## In<sub>2</sub>MgAs<sub>2</sub>Se<sub>2</sub>S<sub>2</sub> (P-3m1, No. 164)
a learned potential, on a structure that the potential relaxed and DFT didn't results
equilibrium volume V<sub>0</sub> from ML force field relaxation only (no DFT relaxation): 24.38 A^3/atom
formation energy from a machine-learning potential on its own relaxed structure without DFT relaxation: -0.739 eV atom⁻¹
energy relative to competing phases from a machine-learning potential, on a geometry optimized with the potential but not with DFT: 39 meV/atom

## AuCa<sub>3</sub>H<sub>3</sub> (Cmcm, No. 63)
a learned potential, on a structure that the potential relaxed and DFT didn't results
equilibrium volume V<sub>0</sub> from ML force field relaxation only (no DFT relaxation): 18.11 A^3/atom
formation energy from a machine-learning potential on its own relaxed structure without DFT relaxation: -0.397 eV atom⁻¹
energy relative to competing phases from a machine-learning potential, on a geometry optimized with the potential but not with DFT: 238 meV/atom

## Zn<sub>3</sub>Au<sub>2</sub> (Fdd2, No. 43)
a learned potential, on a structure that the potential relaxed and DFT didn't results
equilibrium volume V<sub>0</sub> from ML force field relaxation only (no DFT relaxation): 15.17 A^3/atom
formation energy from a machine-learning potential on its own relaxed structure without DFT relaxation: -0.207 eV atom⁻¹
energy relative to competing phases from a machine-learning potential, on a geometry optimized with the potential but not with DFT: 38 meV/atom

## BiPtSbO6 (P312)
a learned potential, on a structure that the potential relaxed and DFT didn't results
equilibrium volume V<sub>0</sub> from ML force field relaxation only (no DFT relaxation): 13.08 A^3/atom
formation energy from a machine-learning potential on its own relaxed structure without DFT relaxation: -1.205 eV atom⁻¹
energy relative to competing phases from a machine-learning potential, on a geometry optimized with the potential but not with DFT: 13 meV/atom

## Ga<sub>2</sub>MgAs<sub>2</sub>Te<sub>2</sub>S<sub>2</sub> (P-3m1, No. 164)
a learned potential, on a structure that the potential relaxed and DFT didn't results
equilibrium volume V<sub>0</sub> from ML force field relaxation only (no DFT relaxation): 25.17 A^3/atom
formation energy from a machine-learning potential on its own relaxed structure without DFT relaxation: -0.658 eV atom⁻¹
energy relative to competing phases from a machine-learning potential, on a geometry optimized with the potential but not with DFT: 49 meV/atom

## Ta<sub>3</sub>Ti<sub>2</sub>Ca<sub>4</sub>N<sub>9</sub> (P2/m, No. 10)
a learned potential, on a structure that the potential relaxed and DFT didn't results
equilibrium volume V<sub>0</sub> from ML force field relaxation only (no DFT relaxation): 11.55 A^3/atom
formation energy from a machine-learning potential on its own relaxed structure without DFT relaxation: -1.403 eV atom⁻¹
energy relative to competing phases from a machine-learning potential, on a geometry optimized with the potential but not with DFT: 25 meV/atom

## In<sub>4</sub>Hg<sub>2</sub>O<sub>2</sub>S<sub>5</sub>Cl<sub>2</sub> (Pm, No. 6)
a learned potential, on a structure that the potential relaxed and DFT didn't results
equilibrium volume V<sub>0</sub> from ML force field relaxation only (no DFT relaxation): 22.71 A^3/atom
formation energy from a machine-learning potential on its own relaxed structure without DFT relaxation: -0.973 eV atom⁻¹
energy relative to competing phases from a machine-learning potential, on a geometry optimized with the potential but not with DFT: 35 meV/atom

## Hf<sub>3</sub>Si (Cmcm, No. 63)
a learned potential, on a structure that the potential relaxed and DFT didn't results
equilibrium volume V<sub>0</sub> from ML force field relaxation only (no DFT relaxation): 19.97 A^3/atom
formation energy from a machine-learning potential on its own relaxed structure without DFT relaxation: -0.501 eV atom⁻¹
energy relative to competing phases from a machine-learning potential, on a geometry optimized with the potential but not with DFT: 79 meV/atom

## YGeTe<sub>3</sub> (Cmc2<sub>1</sub>, No. 36)
a learned potential, on a structure that the potential relaxed and DFT didn't results
equilibrium volume V<sub>0</sub> from ML force field relaxation only (no DFT relaxation): 32.98 A^3/atom
formation energy from a machine-learning potential on its own relaxed structure without DFT relaxation: -0.873 eV atom⁻¹
energy relative to competing phases from a machine-learning potential, on a geometry optimized with the potential but not with DFT: 6 meV/atom

## Cu<sub>2</sub>Pd<sub>2</sub>Li (I4/mmm, No. 139)
a learned potential, on a structure that the potential relaxed and DFT didn't results
equilibrium volume V<sub>0</sub> from ML force field relaxation only (no DFT relaxation): 12.64 A^3/atom
formation energy from a machine-learning potential on its own relaxed structure without DFT relaxation: -0.223 eV atom⁻¹
energy relative to competing phases from a machine-learning potential, on a geometry optimized with the potential but not with DFT: 31 meV/atom

## Au<sub>3</sub>HfSc<sub>2</sub> (Pmma, No. 51)
a learned potential, on a structure that the potential relaxed and DFT didn't results
equilibrium volume V<sub>0</sub> from ML force field relaxation only (no DFT relaxation): 18.88 A^3/atom
formation energy from a machine-learning potential on its own relaxed structure without DFT relaxation: -0.701 eV atom⁻¹
energy relative to competing phases from a machine-learning potential, on a geometry optimized with the potential but not with DFT: 35 meV/atom

## Bi<sub>2</sub>O<sub>3</sub> (I-43d, No. 220)
a learned potential, on a structure that the potential relaxed and DFT didn't results
equilibrium volume V<sub>0</sub> from ML force field relaxation only (no DFT relaxation): 20.61 A^3/atom
formation energy from a machine-learning potential on its own relaxed structure without DFT relaxation: -1.012 eV atom⁻¹
energy relative to competing phases from a machine-learning potential, on a geometry optimized with the potential but not with DFT: 170 meV/atom
measured: Bi2O3 (P-421c): volume 16.91 Å³/atom (diffraction); Bi2O3 (P21/c): formation enthalpy -573.9 kJ/mol, or -1.19 eV/atom

## Ga<sub>2</sub>Mg<sub>2</sub>C<sub>5</sub>N<sub>10</sub> (P-1, No. 2)
a learned potential, on a structure that the potential relaxed and DFT didn't results
equilibrium volume V<sub>0</sub> from ML force field relaxation only (no DFT relaxation): 11.05 A^3/atom
formation energy from a machine-learning potential on its own relaxed structure without DFT relaxation: -0.263 eV atom⁻¹
energy relative to competing phases from a machine-learning potential, on a geometry optimized with the potential but not with DFT: 177 meV/atom

## Na3ScZr4Se8 (R3m)
a learned potential, on a structure that the potential relaxed and DFT didn't results
equilibrium volume V<sub>0</sub> from ML force field relaxation only (no DFT relaxation): 21.10 A^3/atom
formation energy from a machine-learning potential on its own relaxed structure without DFT relaxation: -1.537 eV atom⁻¹
energy relative to competing phases from a machine-learning potential, on a geometry optimized with the potential but not with DFT: 83 meV/atom

## GeS (P2<sub>1</sub>3, No. 198)
a learned potential, on a structure that the potential relaxed and DFT didn't results
equilibrium volume V<sub>0</sub> from ML force field relaxation only (no DFT relaxation): 20.61 A^3/atom
formation energy from a machine-learning potential on its own relaxed structure without DFT relaxation: -0.293 eV atom⁻¹
energy relative to competing phases from a machine-learning potential, on a geometry optimized with the potential but not with DFT: 38 meV/atom
measured: GeS (Pnma): volume 20.54 Å³/atom (diffraction); GeS (orthorhombic, Pnma): formation enthalpy -69 kJ/mol

## Co<sub>5</sub>Hf (R32, No. 155)
a learned potential, on a structure that the potential relaxed and DFT didn't results
equilibrium volume V<sub>0</sub> from ML force field relaxation only (no DFT relaxation): 12.34 A^3/atom
formation energy from a machine-learning potential on its own relaxed structure without DFT relaxation: -0.147 eV atom⁻¹
energy relative to competing phases from a machine-learning potential, on a geometry optimized with the potential but not with DFT: 47 meV/atom

## NiCsO<sub>2</sub> (P6/mmm, No. 191)
a learned potential, on a structure that the potential relaxed and DFT didn't results
equilibrium volume V<sub>0</sub> from ML force field relaxation only (no DFT relaxation): 19.04 A^3/atom
formation energy from a machine-learning potential on its own relaxed structure without DFT relaxation: -1.208 eV atom⁻¹
energy relative to competing phases from a machine-learning potential, on a geometry optimized with the potential but not with DFT: 120 meV/atom

## ScNiTe (F-43m, No. 216)
a learned potential, on a structure that the potential relaxed and DFT didn't results
equilibrium volume V<sub>0</sub> from ML force field relaxation only (no DFT relaxation): 18.60 A^3/atom
formation energy from a machine-learning potential on its own relaxed structure without DFT relaxation: -0.750 eV atom⁻¹
energy relative to competing phases from a machine-learning potential, on a geometry optimized with the potential but not with DFT: 232 meV/atom

## Rh4AgAs12 (Im-3)
a learned potential, on a structure that the potential relaxed and DFT didn't results
equilibrium volume V<sub>0</sub> from ML force field relaxation only (no DFT relaxation): 17.84 A^3/atom
formation energy from a machine-learning potential on its own relaxed structure without DFT relaxation: -0.408 eV atom⁻¹
energy relative to competing phases from a machine-learning potential, on a geometry optimized with the potential but not with DFT: 64 meV/atom

## GaBa<sub>5</sub>Sb<sub>2</sub>N<sub>2</sub> (P4/mmm, No. 123)
a learned potential, on a structure that the potential relaxed and DFT didn't results
equilibrium volume V<sub>0</sub> from ML force field relaxation only (no DFT relaxation): 29.42 A^3/atom
formation energy from a machine-learning potential on its own relaxed structure without DFT relaxation: -0.881 eV atom⁻¹
energy relative to competing phases from a machine-learning potential, on a geometry optimized with the potential but not with DFT: 107 meV/atom

## ordered Hf<sub>1.5</sub>Ti<sub>0.5</sub>Te (P4mm, No. 99)
a learned potential, on a structure that the potential relaxed and DFT didn't results
equilibrium volume V<sub>0</sub> from ML force field relaxation only (no DFT relaxation): 23.30 A^3/atom
formation energy from a machine-learning potential on its own relaxed structure without DFT relaxation: -0.584 eV atom⁻¹
energy relative to competing phases from a machine-learning potential, on a geometry optimized with the potential but not with DFT: 32 meV/atom

## In<sub>8</sub>Ag<sub>6</sub>Cu<sub>3</sub>Eu<sub>2</sub> (R-3m, No. 166)
a learned potential, on a structure that the potential relaxed and DFT didn't results
equilibrium volume V<sub>0</sub> from ML force field relaxation only (no DFT relaxation): 20.02 A^3/atom
formation energy from a machine-learning potential on its own relaxed structure without DFT relaxation: -0.230 eV atom⁻¹
energy relative to competing phases from a machine-learning potential, on a geometry optimized with the potential but not with DFT: 15 meV/atom

## Bi2Hg4TaF12 (P1)
a learned potential, on a structure that the potential relaxed and DFT didn't results
equilibrium volume V<sub>0</sub> from ML force field relaxation only (no DFT relaxation): 18.24 A^3/atom
formation energy from a machine-learning potential on its own relaxed structure without DFT relaxation: -2.163 eV atom⁻¹
energy relative to competing phases from a machine-learning potential, on a geometry optimized with the potential but not with DFT: 51 meV/atom

## BeLi<sub>4</sub>B<sub>3</sub>C<sub>4</sub> (Pmm2, No. 25)
a learned potential, on a structure that the potential relaxed and DFT didn't results
equilibrium volume V<sub>0</sub> from ML force field relaxation only (no DFT relaxation): 7.89 A^3/atom
formation energy from a machine-learning potential on its own relaxed structure without DFT relaxation: -0.255 eV atom⁻¹
energy relative to competing phases from a machine-learning potential, on a geometry optimized with the potential but not with DFT: 152 meV/atom

## Sc3ZnB4 (Pmmm)
a learned potential, on a structure that the potential relaxed and DFT didn't results
equilibrium volume V<sub>0</sub> from ML force field relaxation only (no DFT relaxation): 12.02 A^3/atom
formation energy from a machine-learning potential on its own relaxed structure without DFT relaxation: -0.676 eV atom⁻¹
energy relative to competing phases from a machine-learning potential, on a geometry optimized with the potential but not with DFT: 82 meV/atom

## Ir<sub>4</sub>P<sub>10</sub>Te<sub>3</sub> (C2/m, No. 12)
a learned potential, on a structure that the potential relaxed and DFT didn't results
equilibrium volume V<sub>0</sub> from ML force field relaxation only (no DFT relaxation): 16.91 A^3/atom
formation energy from a machine-learning potential on its own relaxed structure without DFT relaxation: -0.340 eV atom⁻¹
energy relative to competing phases from a machine-learning potential, on a geometry optimized with the potential but not with DFT: 267 meV/atom

## Bi<sub>2</sub>BaO (P-3m1, No. 164)
a learned potential, on a structure that the potential relaxed and DFT didn't results
equilibrium volume V<sub>0</sub> from ML force field relaxation only (no DFT relaxation): 31.26 A^3/atom
formation energy from a machine-learning potential on its own relaxed structure without DFT relaxation: -1.304 eV atom⁻¹
energy relative to competing phases from a machine-learning potential, on a geometry optimized with the potential but not with DFT: 133 meV/atom

## Fe5RhB2 (Amm2)
a learned potential, on a structure that the potential relaxed and DFT didn't results
equilibrium volume V<sub>0</sub> from ML force field relaxation only (no DFT relaxation): 10.32 A^3/atom
formation energy from a machine-learning potential on its own relaxed structure without DFT relaxation: -0.154 eV atom⁻¹
energy relative to competing phases from a machine-learning potential, on a geometry optimized with the potential but not with DFT: 52 meV/atom

## Nb<sub>2</sub>Sn<sub>2</sub>O<sub>7</sub> (Ima2, No. 46)
a learned potential, on a structure that the potential relaxed and DFT didn't results
equilibrium volume V<sub>0</sub> from ML force field relaxation only (no DFT relaxation): 13.86 A^3/atom
formation energy from a machine-learning potential on its own relaxed structure without DFT relaxation: -2.307 eV atom⁻¹
energy relative to competing phases from a machine-learning potential, on a geometry optimized with the potential but not with DFT: 85 meV/atom

## RhGe<sub>2</sub> (Cmce, No. 64)
a learned potential, on a structure that the potential relaxed and DFT didn't results
equilibrium volume V<sub>0</sub> from ML force field relaxation only (no DFT relaxation): 15.97 A^3/atom
formation energy from a machine-learning potential on its own relaxed structure without DFT relaxation: -0.357 eV atom⁻¹
energy relative to competing phases from a machine-learning potential, on a geometry optimized with the potential but not with DFT: 43 meV/atom

## Li<sub>5</sub>Si<sub>2</sub>B<sub>12</sub> (Cm, No. 8)
a learned potential, on a structure that the potential relaxed and DFT didn't results
equilibrium volume V<sub>0</sub> from ML force field relaxation only (no DFT relaxation): 10.39 A^3/atom
formation energy from a machine-learning potential on its own relaxed structure without DFT relaxation: -0.161 eV atom⁻¹
energy relative to competing phases from a machine-learning potential, on a geometry optimized with the potential but not with DFT: 78 meV/atom

## NiNb<sub>5</sub>Ge<sub>3</sub> (P6<sub>3</sub>/mcm, No. 193)
a learned potential, on a structure that the potential relaxed and DFT didn't results
equilibrium volume V<sub>0</sub> from ML force field relaxation only (no DFT relaxation): 15.77 A^3/atom
formation energy from a machine-learning potential on its own relaxed structure without DFT relaxation: -0.464 eV atom⁻¹
energy relative to competing phases from a machine-learning potential, on a geometry optimized with the potential but not with DFT: 72 meV/atom